rev-vdW-DF2 gives AgTe2O5 [C2/c, monoclinic] (+1.6% biaxial strain in the (001) plane) a volume of 15.4 Å³/atom.
GGA-PBEsol predicts that D0a TaNi3 has a volume of 11.9 Å³/atom. Experimentally, it has a volume of 12.34 Å³/atom (diffraction).
GGA-PBEsol predicts that HfTaV2C4 [C2/m] has a volume of 10.2 Å³/atom.
r²SCAN gives MgHg2S3 [Cc, monoclinic] a volume of 24.9 Å³/atom.
GFN1-xTB (tight binding) gives 3C-SiC [F-43m, cubic] (+1% biaxial strain in the (111) plane) a volume of 11.5 Å³/atom. Experimentally, unstrained SiC (F-43m) has a volume of 10.35 Å³/atom (diffraction).
BEEF-vdW predicts that C34H28N4 [C2/m] (at 1.5 GPa) has a volume of 9.5 Å³/atom. Experiment gives C34H28N4 (C2/m) at ambient pressure a volume of 10.25 Å³/atom (296 K, diffraction).
MACE-MPA-0 (machine-learned potential) gives BaIrRhO6 [P312, trigonal] (at 8 GPa) a volume of 14.4 Å³/atom.
HSE gives Na3Ba3As2Bi [P-62m, hexagonal] (at 3 GPa) a volume of 29.6 Å³/atom.
r²SCAN predicts that WMo4Si3 [I4/mcm, tetragonal] has a volume of 14.3 Å³/atom.
rVV10 predicts that C10H10F4N2Pt [C2/m, monoclinic] has a volume of 9.6 Å³/atom.
rev-vdW-DF2 gives PtRe2Se2Te4 [P-6m2, hexagonal] a volume of 25.1 Å³/atom.
GGA-PBEsol predicts that HfZrO2Se2 [Pmm2] (at 2.5 GPa) has a volume of 19.1 Å³/atom.
rev-vdW-DF2 gives α-CO [P213] (-3.6% uniaxial strain along [001]) (remark: doubtful: two programs disagree under rev-vdW-DF2) a volume of 20.9 Å³/atom.
GGA-PBEsol predicts that CsPrCdSe3 [Cmcm] (-1% biaxial strain in the (001) plane) has a volume of 31.4 Å³/atom. Measurements on unstrained CsPrCdSe3 (Cmcm) find a volume of 32.43 Å³/atom (153 K, diffraction).
SevenNet-l3i5 (machine-learned potential) gives TiV2CrC4 [R3m, rhombohedral] a volume of 9.1 Å³/atom.
HSE predicts that Sn2GeSi5 [Ima2, orthorhombic] has a volume of 23.8 Å³/atom.
r2SCAN+D3(BJ) predicts that TaPt2Se3Te3 [Cm, monoclinic] (at 8 GPa) has a volume of 21.5 Å³/atom.
r²SCAN gives Cs4RbAgO2Se [P4/mmm, tetragonal] a volume of 36.8 Å³/atom.
r2SCAN+D3(BJ) gives V2Se [P4/nmm] (+2.4% uniaxial strain along [001]) a volume of 15.8 Å³/atom.
GGA-PBEsol gives elpasolite Cs2NaYBr6 [Fm-3m, cubic] (-0.8% biaxial strain in the (001) plane) a volume of 34.9 Å³/atom. Experimentally, unstrained Cs2NaYBr6 (Fm-3m) has a volume of 36.12 Å³/atom (diffraction).
HSE06+D3(BJ) gives I [I4/mmm] (at 2 GPa) a volume of 32.1 Å³/atom. In the lab, I (Cmce) at ambient pressure shows a volume of 42.63 Å³/atom (diffraction).
PET-OMat-S (machine-learned potential) predicts that Mn2Ag5Ga [P2/m, monoclinic] has a volume of 17.0 Å³/atom.
r²SCAN predicts that Zr3NbGa2C2 [P-3m1] has a volume of 16.3 Å³/atom.
GGA-PBEsol predicts that Mg3La3Pt2Pd [P-62m, hexagonal] has a volume of 22.8 Å³/atom.
optB86b-vdW gives Sc2PdCu [Fm-3m] a volume of 17.3 Å³/atom.
r²SCAN gives wurtzite GaP (at 4 GPa) a volume of 19.4 Å³/atom. In the lab, GaP (F-43m) at ambient pressure shows a volume of 20.24 Å³/atom (diffraction).
MACE-MPA-0 (machine-learned potential) gives MnCu4S5 [I-4] a volume of 18.0 Å³/atom.
HSE gives ReAu3Cu [C2/c] (-1% biaxial strain in the (100) plane) (remark: doubtful) a volume of 16.1 Å³/atom.
PET-MAD-S 1.6 (machine-learned potential) predicts that Hf6GeAs2 [P-6, hexagonal] has a volume of 19.2 Å³/atom.
PET-MAD-S 1.6 (machine-learned potential) gives Sn3Pb3C4Ge2 [Pmm2, orthorhombic] (-2% uniaxial strain along [100]) a volume of 21.1 Å³/atom.
MACE-MPA-0 (machine-learned potential) gives TiCo2As2 [P-3m1, trigonal] a volume of 15.0 Å³/atom.
GGA-PBEsol gives Cu4Al3Sn3 [P3m1, trigonal] a volume of 17.6 Å³/atom.